crystal, space group, case, expt., functional, volume [Å³/atom]
cubic LaAlO3, Pm-3m, -, volume 11.11 Å³/atom (diffraction), LAK, 11.1
SnSiO4, Cmmm, -, -, LAK, 10.0
CoAg2Al3, P3m1, -1% uniaxial strain along [1-100], -, DFT-PBE, 15.4
Cs2PbSiO4, P-3m1, -, -, DFT-PBEsol, 16.9
trigonal Mg3As2, -, -, Mg3As2 (Pn-3m): volume 22.70 Å³/atom (diffraction), AM05, 21.1
Rh, -, at 12 GPa, Rh (Fm-3m) at ambient pressure: volume 13.75 Å³/atom (diffraction), PET-OMAD-S (machine-learned potential), 13.0
Mn3Fe3GaGe, P4mm, -, -, DFT-PBE, 12.1
GaB2N2Sb, Cm, -, -, DFT (LDA), 18.2
α-SnO, -, -, "volume 18.13 Å³/atom (296 K, diffraction)", optB86b-vdW, 17.7
Gd6Rh12PdHg4, Im-3m, -, -, PBE+U, 19.7
TaWMo2Si8, Cmm2, -, -, r2SCAN+rVV10, 13.6
Nb3Sb, Pm-3n, -, volume 18.24 Å³/atom (diffraction), PET-OMat-S (machine-learned potential), 18.8
WMoS4, P-6m2, at 2 GPa, -, PBE+D3(BJ), 16.8
HfNb3Si4, Pmmm, at 12 GPa, -, PET-MAD-S 1.6 (machine-learned potential), 15.0
Cd2Be2S3Se, Pmm2, -, -, PET-MAD-S 1.6+D3(BJ) (machine-learned potential), 19.7
TaNbS5, P1, -, -, DFT-r2SCAN, 23.2
W2Re2S3Se5, P3m1, -, -, PBE+D3(BJ), 18.6
WZ InP, -, +1.5% uniaxial strain along [0001], unstrained InP (F-43m): volume 25.03 Å³/atom (diffraction), Vashishta (force field), 26.0
RbInClBr, P4mm, -, -, MACE-MPA-0 (machine-learned potential), 33.0
Al5P3As2, R3m, +1.5% biaxial strain in the (0001) plane, -, PET-MAD-S 1.6 (machine-learned potential), 22.0
zinc-blende GaN, -, +2.4% uniaxial strain along [001], unstrained GaN (P63mc): volume 11.52 Å³/atom (diffraction), PET-OMAD-S (machine-learned potential), 11.5
MnFePt3Ni3, P-4m2, -, -, vdW-DF2, 14.6
MnP-type IrSi, Pnma, at 2.5 GPa, IrSi (Pnma) at ambient pressure: volume 13.99 Å³/atom (diffraction), DFT-r2SCAN, 14.0
Sr2PtPd3As4, Cm, +1.2% biaxial strain in the (001) plane, -, DFT-PBE, 21.0